How well do first-principles methods describe C5H7N3O2 (P21/c)?

Volume
- calculated, r2SCAN+rVV10: 9.03 Å³/atom
- lab: 10.00 Å³/atom (290 K, diffraction)